Calculated properties

Within r2SCAN meta-GGA, hexagonal OsRu4Fe [#187] is found to have a V/N of 13.4 Å^3/atom.
trigonal SnCl2 [#164] (spin-restricted) was studied in r2SCAN+rVV10, where its V/N equals 29.6 Å^3/atom. Experimentally, SnCl2 (Pnma) has a volume of 26.49 Å³/atom (diffraction).
monoclinic Na2RbB3O6 [#9] was studied in r2SCAN meta-GGA, where its V/N equals 13.1 Å^3/atom.
Within r2SCAN meta-GGA, orthorhombic Re2MoB [#63] is found to have a V/N of 12.5 Å^3/atom.
hexagonal Au4BaCs [#191] was studied in r2SCAN meta-GGA, where its V/N equals 30.9 Å^3/atom.
monoclinic SnCaP2S6 [#4] was studied in r2SCAN+rVV10, where its V/N equals 22.2 Å^3/atom.
Within r2SCAN+rVV10, orthorhombic MoTiBC [#63] is found to have a V/N of 10.3 Å^3/atom.
Na2PdS2 [Cmc21] was studied in r2SCAN+rVV10, where its V/N equals 19.6 Å^3/atom.
Within r2SCAN+rVV10, tetragonal In3Cu3Te4I4 [#81] is found to have a V/N of 33.2 Å^3/atom.
rhombohedral CdAgI3 [#148] was studied in HSE06 hybrid DFT, where its V/N equals 38.5 Å^3/atom.
BeP2O4F4 [C2] was studied in r2SCAN meta-GGA, where its V/N equals 13.6 Å^3/atom.
tetragonal BiMnCs [#129] was studied in r2SCAN+rVV10, where its V/N equals 35.1 Å^3/atom.
AgHg2AlS4 [I-42m] was studied in r2SCAN meta-GGA, where its V/N equals 23.6 Å^3/atom.
Within rev-vdW-DF2, rhombohedral IrTlCl6 [#148] is found to have a V/N of 23.6 Å^3/atom.
Within r2SCAN+rVV10, hexagonal Mo3Rb2As3 [#187] is found to have a V/N of 26.0 Å^3/atom.
Within r2SCAN meta-GGA, Zr3Rh4 [R-3] is found to have a V/N of 17.0 Å^3/atom.
tetragonal ZnLaSbO [#129] was studied in r2SCAN+rVV10, where its V/N equals 21.1 Å^3/atom.
Within r2SCAN meta-GGA, trigonal ZnPt3MgLi [#156] is found to have a V/N of 14.0 Å^3/atom.
Within r2SCAN meta-GGA, MgHg(SCN)4 [I-4] is found to have a V/N of 20.4 Å^3/atom.
orthorhombic Al8Ir2OsTiTh2 [#63] was studied in r2SCAN meta-GGA, where its V/N equals 17.4 Å^3/atom.
TeI2 [C2/m] was studied in r2SCAN+rVV10, where its V/N equals 39.7 Å^3/atom.
orthorhombic Y3Si2C2 [#65] was studied in r2SCAN+rVV10, where its V/N equals 18.6 Å^3/atom.
NbGeSb [P4/nmm] was studied in DFT (PBEsol), where its V/N equals 18.7 Å^3/atom.
orthorhombic W2ThSiC [#63] was studied in r2SCAN meta-GGA, where its V/N equals 16.9 Å^3/atom.
Within r2SCAN meta-GGA, Th3Sb4 [I-43d] is found to have a V/N of 30.3 Å^3/atom. When it is measured, the volume is 29.51 Å³/atom (diffraction).
tetragonal Cd2Ca3 [#127] was studied in DFT (PBE), where its V/N equals 32.2 Å^3/atom.
rhombohedral SnLa2Te [#166] was studied in DFT (PBE), where its V/N equals 35.3 Å^3/atom.
trigonal TlOH [#164] was studied in vdW-DF-cx, where its V/N equals 17.2 Å^3/atom.
Within r2SCAN meta-GGA, orthorhombic Ag2SO4 [#70] is found to have a V/N of 13.7 Å^3/atom. Experiment gives it a volume of 13.40 Å³/atom (diffraction).
Within r2SCAN+D4, hexagonal YHI2 [#194] is found to have a V/N of 27.0 Å^3/atom.
Within r2SCAN meta-GGA, tetragonal Ga3MgEr [#119] is found to have a V/N of 19.3 Å^3/atom.
orthorhombic TiTl2S3 [#63] was studied in r2SCAN+rVV10, where its V/N equals 25.6 Å^3/atom.